Compound  Space group  System  measured  Method  Remark  Result
AuSbTe2  R3m  (11-20) surface plane, 4.2 Å film  -  PBE  -  electron affinity 3.51 eV
Zn4TeSe2O  P-42m  -  -  MACE-MPA-0 (machine-learned potential)  -  transverse speed of sound in a polycrystal 1.872 km/s; elastic Debye temperature 226.4 K
Bi4SSeTe4  C2/m  2D form, 2 layers  -  PBE+D3(BJ)  -  ionization energy 5.10 eV
Ti8C5  R-3m  neutral N interstitial (N_i), 26-atom cell  -  r2SCAN+D3(BJ)  doubtful: the average over energy may be far from the value at the Fermi level itself, and can even change the other way  density of states within about 0.4 eV of the Fermi level 0.427 states/eV per atom
rock-salt LiCl  -  (110) surface plane, 7.2 Å film  -  HSE06+D3(BJ)  -  electron affinity 1.37 eV
zinc-blende AlN  -  (110) surface plane, 6.2 Å film  AlN (F-43m): smallest direct gap 5.93 eV (film, spectroscopic ellipsometry)  HSE06@PBE  -  calculated smallest direct gap 3.916 eV
SnBiSbTe4  R3m  2D form, 1 layer  -  rev-vdW-DF2  -  electron affinity 4.52 eV
NbSiC2  P-4m2  -  -  PBE  -  calculated band gap 0.00 eV